Calculated properties

DFT-PBEsol gives BeTe₄Zn₃ (space group P4̄m2) ((100)-plane biaxial strain: -2.4%) a calculated E_gap of 1.47 eV. DFT-PBEsol predicts that C₄HgMgN₄S₄ (space group I4̄) has a static relative permittivity of 5.2. DFT-PBEsol predicts that ZnZrO3 (space group R-3) (remark: without LO-TO splitting) has a maximum zone-center phonon frequency (no LO-TO splitting) of 644 cm⁻¹. hybrid DFT (HSE06) gives YVCu2Te4 (space group P2/m) a total magnetic moment per atom of 0.25 μB/atom. DFT (r2SCAN) predicts that GaB4P4Sb (space group I-4) has an E_f of -0.23 eV per atom. DFT (r2SCAN) gives BiLi₂O₆Ta (space group R3) ((0001)-plane biaxial strain: +1%) a mean atomic volume of 11.1 Å³ per atom. Stillinger-Weber (force field) predicts that S₆TeZn₇ (space group Imm2) has a Debye temperature from elastic wave velocities of 312.1 K. DFT-PBEsol predicts that InGaAl3Sb5 (space group R3m) (remark: without LO-TO splitting) has a maximum zone-center phonon frequency (no LO-TO splitting) of 322 cm⁻¹. DFT-PBEsol gives CN₃V₂Zr₂ (space group Pm) a Debye temperature from elastic wave velocities of 752.0 K. PET-MAD-S 1.6 (machine-learned potential) predicts that Mg2RhAl2In (space group C2/m) (remark: doubtful: the cell and its end members may not have kept one structure) has an enthalpy of mixing ΔH_mix from the R3̄m end members Mg₂RhAl₃ and Mg₂RhIn₃ of 18.20 meV/atom. SOGGA predicts that AlNiO₃ (space group R3̄) has a mean atomic volume of 8.7 Å³ per atom. PET-OMAD-S (machine-learned potential) gives Ga₂Y (space group Cmcm) (constrained to the ScGa₂ lattice) (remark: without LO-TO splitting) a maximum zone-center phonon frequency (no LO-TO splitting) of 272 cm⁻¹. r2SCAN+rVV10 predicts that Bi₂GeTe₄ (space group R3̄m) (-1.2% [11̄00] uniaxial strain) has a mean atomic volume of 32.4 Å³ per atom. In the lab, unstrained Bi2GeTe4 (R-3m) shows a volume of 29.61 Å³/atom (diffraction). PET-OMat-S (machine-learned potential) gives AsGa₃P₂ (space group I4̄m2) (-3% (001) biaxial strain, out-of-plane dimension fixed) a minimum optical phonon frequency ω_min at the Γ point (imaginary modes negative) of 73.07 cm⁻¹. DFT (r2SCAN) predicts that wakefieldite (O₄VY) ((001)-plane biaxial strain: -4.5%) has a (001) out-of-plane strain of 3.144 %. PET-OMat-S (machine-learned potential) gives BrCl₃CsLi₂Rb (space group Cm) a Hill-averaged shear modulus G_H of 8.57 GPa, a Young's modulus (Voigt–Reuss–Hill average) of 21.77 GPa, a maximum phonon frequency at Γ (simulation cell) of 348.7 cm⁻¹, an enthalpy of mixing ΔH_mix from the Amm2 end members CsRbLi₂Br₄ and CsRbLi₂Cl₄ of 8.694 meV/atom, a Poisson's ratio (Hill) of 0.271 and an aggregate compressional wave velocity V_P of 3.100 km/s. hybrid DFT (HSE06) gives chalcopyrite AgInTe₂ (+1.5% [110] uniaxial strain) a mean atomic volume of 34.4 Å³ per atom. In the lab, unstrained AgInTe2 (I-42d) shows a volume of 33.02 Å³/atom (diffraction). r2SCAN+rVV10 predicts that CrTiSi3C5 (space group P3m1) (-0.5% biaxial strain in the (0001) plane) has a maximum local spin moment of 1.793 μ_B, a total energy per atom referenced to zero strain of 0.820 meV/atom and an average in-plane normal stress (+ tensile, − compressive) of -2.389 GPa. DFT-PBEsol gives HfNb₆Ti (space group Cmmm) (remark: without LO-TO splitting) a maximum zone-center phonon frequency (no LO-TO splitting) of 209 cm⁻¹. hybrid DFT (HSE06) predicts that Cs2Li3At5 (space group C2/m) (+3.6% biaxial strain in the (100) plane) has a longest At bond length in the first coordination shell of 2.912 Å and a (100) out-of-plane strain of -3.094 %. hybrid DFT (HSE06) gives BaSnTe₂ (space group R3̄m) a calculated E_gap of 1.80 eV. DFT (r2SCAN) predicts that Ca3AlO (space group Pm-3m) has an E_f of -1.41 eV per atom. hybrid DFT (HSE06) gives Cu₃Nb₄ (space group P6/mmm) a mean atomic volume of 15.2 Å³ per atom. WC predicts that B2 NiMn (space group Pm-3m) (+3% uniaxial strain along [111]) has an average DOS within approximately ±0.2 eV of the Fermi level of 0.781 states/eV per atom, an average v_F of 3.255 10⁵ m/s, a spin polarisation near the Fermi level of -60.41 % and a maximum local spin moment of 3.499 μ_B. vdW-DF-cx predicts that Hg₃MgS₄ (space group P3m1) (remark: without LO-TO splitting) has a maximum zone-center phonon frequency (no LO-TO splitting) of 348 cm⁻¹. DFT (r2SCAN) gives AsBiOSr₄ (space group I4mm) a static relative permittivity of 19.3. WC predicts that Mg3BN3 (space group P4/mmm) (started as P4/mmm) has an E_f of -1.05 eV per atom. DFT (LDA) predicts that Li2ScMnSe4 (space group P2/m) has a total magnetic moment per atom of 0.50 μB/atom. DFT (r2SCAN) gives PbB2ZrS3O3 (space group P1) a maximum phonon frequency at Γ (simulation cell) of 1269 cm⁻¹ and an enthalpy of mixing ΔH_mix from the R3̄ end members PbB₂ZrO₆ and PbB₂ZrS₆ of -7.511 meV/atom. DFT (r2SCAN) predicts that CdF₆Th (space group Fm3̄m) (constrained to the CaThF₆ lattice) (remark: without LO-TO splitting) has a maximum zone-center phonon frequency (no LO-TO splitting) of 570 cm⁻¹. r2SCAN+D3(BJ) predicts that Al₃Ru₂ (space group P3̄m1) has an E_f of -0.48 eV per atom. optB88-vdW predicts that AgBaInZn (space group R3m) has a minimum optical phonon frequency ω_min at the Γ point (imaginary modes negative) of 56.96 cm⁻¹.